DFT results

formula	space group	system	method	remark	result	expt.
VCrCl6	-	2D slab, -0.5% in-plane uniaxial strain perpendicular to the shortest lattice vector	GGA-PBEsol	-	net magnetization 0.62 Bohr magnetons per atom	-
Pb2CdSn3Te6	P4/mmm	+1% uniaxial strain along [110]	MACE-MPA-0 (machine-learned potential)	-	strain energy 0.838 meV per atom; applied uniaxial stress (σ > 0 for tension) 0.798 GPa	-
rhombohedral divanadium trioxide	-	+3% axial strain in the [0001] direction	PET-OMat-S (machine-learned potential)	-	strain energy 5.177 meV per atom; applied uniaxial stress (σ > 0 for tension) 5.428 GPa	-
Ti2TaNi2Al11	P4mm	biaxial ε∥ = +1%, (100) plane	GGA-PBE	-	atomic volume 15.3 Å³/atom	-
In2GaSb3	Imm2	-3% axial strain in the [010] direction	GGA-PBEsol	-	strain energy 6.366 meV per atom; applied uniaxial stress (σ > 0 for tension) -2.027 GPa	-
MoSeTe	-	2D slab, +1.5% in-plane uniaxial strain perpendicular to the shortest lattice vector	rSCAN	doubtful	hole eff. mass (directional harmonic avg.) 0.737 mₑ	-
Sc2O3	R-3c	-	HSE06	-	calculated min. direct gap 6.115 eV	Sc2O3 (cubic, Ia-3): band gap 6.0 eV
SnGeSeTe	Pmm2	-	GGA-PBE	without LO-TO splitting	highest phonon wavenumber at q = 0 (without LO–TO splitting) 165 1/cm	-
VSiC2	P6_3mc	lattice fixed to that of TaSiC2	GGA-PBEsol	-	average nearest-neighbor distance ⟨dNN⟩ 1.966 Å; mean distance d_avg of the 4 nearest atoms from the V site 2.020 Å	-
GaAlP2	P-4m2	-0.8% biaxial strain in the (100) plane	RPBE+D3	-	hole eff. mass (directional harmonic avg.) 0.285 mₑ; strain energy 1.491 meV per atom; average in-plane stress (σxx + σyy)/2 (tensile > 0) -1.424 GPa	-
Li3Fe3PdO8	R-3m	-0.8% biaxial strain in the (0001) plane	MACE-MPA-0 (machine-learned potential)	-	atomic volume 10.4 Å³/atom	-
Ba2SrNi2O5	Immm	-	r²SCAN	-	maximum atom-resolved spin moment 1.510 μ_B	-
GeSi3O8	C2	-	GGA-PBEsol	-	atomic volume 14.8 Å³/atom	-
Sn3Zr3P5N3	P-6	-	MACE-MPA-0 (machine-learned potential)	-	atomic volume 24.3 Å³/atom	-
LiAlPI	P6_3mc	-	r²SCAN+rVV10	doubtful	average DOS within approximately ±0.2 eV of the Fermi level 0.076 states/eV per atom	-
In3Te2S	I4/mmm	-	GGA-PBEsol	-	average DOS within approximately ±0.2 eV of the Fermi level 0.443 states/eV per atom	-
Ru2RhCo	Pmm2	biaxial ε∥ = +3%, (001) plane	vdW-DF-C09	-	average DOS within approximately ±0.4 eV of the Fermi level 1.270 states/eV per atom; maximum atom-resolved spin moment 1.189 μ_B	-
PtIr	P-3m1	-	MACE-MPA-0 (machine-learned potential)	-	ΔHf 0.09 eV atom⁻¹	-
NaPb	R-3m	-	GGA-PBEsol	-	atomic volume 28.4 Å³/atom	NaPb (I41/acd): volume 31.04 Å³/atom (diffraction)
VWN2	Imm2	biaxial ε∥ = -1%, (010) plane	GGA-PBEsol	-	atomic volume 9.1 Å³/atom	-
CoNi7SiGe7	Cm	-	GGA-PBEsol	-	distance from nickel to the closest atom in its first coordination shell 2.261 Å; maximum distance from Ni to its first-shell neighbors 2.816 Å	-
M'-yttrium orthotantalate	P2/c	-	RPBE	-	calculated band-gap energy 4.13 eV	optical gap 5.1 eV (at an unstated temperature, from absorption and luminescence, on a powder)
ditantalum pentoxide (Ta2O5)	Pmmn	-	mBJ	-	hole eff. mass (directional harmonic avg.) 2.843 mₑ	-
Rh	Fm-3m	-	LDA	-	elastic stiffness constant C44 230.0 GPa; polycrystalline Poisson's ratio ν (Hill average) 0.257; longitudinal sound speed in the polycrystalline material 6.670 km/s; transverse elastic wave velocity in the polycrystal 3.814 km/s; elastic-constant Debye temperature TD 532.9 K	C44 184 GPa (fcc, 300 K), Poisson's ratio 0.26 (polycrystal, 295 K), longitudinal speed of sound 6 km/s (polycrystal), transverse speed of sound 3.64 km/s, Debye temperature 480 K (compiled low-temperature limit)
InAl5N6	Cm	-	r²SCAN	-	atomic volume 11.2 Å³/atom	-
w-BN	P63mc	-	GFN1-xTB (tight binding)	-	minimum optical phonon frequency ω_min at the Γ point (imaginary modes negative) 455.8 1/cm	-
YPbPTe	P4/mmm	-	vdW-DF-cx	-	polycrystalline shear modulus in the Voigt-Reuss-Hill approximation 36.22 GPa; VRH Young's modulus 91.39 GPa; elastic stiffness constant C11 119.2 GPa; elastic stiffness constant C12 63.54 GPa; elastic stiffness constant C13 11.99 GPa; elastic stiffness constant C33 161.7 GPa	-
Pd2AuAg	C2/m	-	PET-OMat-S (machine-learned potential)	-	polycrystalline shear modulus in the Voigt-Reuss-Hill approximation 41.42 GPa; VRH Young's modulus 112.8 GPa; polycrystalline Poisson's ratio ν (Hill average) 0.362; longitudinal sound speed in the polycrystalline material 3.835 km/s; transverse elastic wave velocity in the polycrystal 1.783 km/s; elastic-constant Debye temperature TD 234.8 K	-
TiNbSi4	Amm2	-	GGA-PBE	-	average DOS within approximately ±0.2 eV of the Fermi level 0.438 states/eV per atom	-
ZrSeTe	-	2D slab	r²SCAN	-	electron affinity 4.89 eV	-
magnesium ditantalate (MgTa2O6)	P-42_1m	-	SevenNet-0 (machine-learned potential)	-	bulk modulus B 165 GPa	MgTa2O6 (P42/mnm): bulk modulus 205.8 GPa (powder, high-pressure synchrotron X-ray diffraction)
Na2Li3F5	I4/mmm	biaxial ε∥ = +1.5%, (001) plane	GGA-PBEsol	-	conduction-band effective mass 0.78 mₑ	-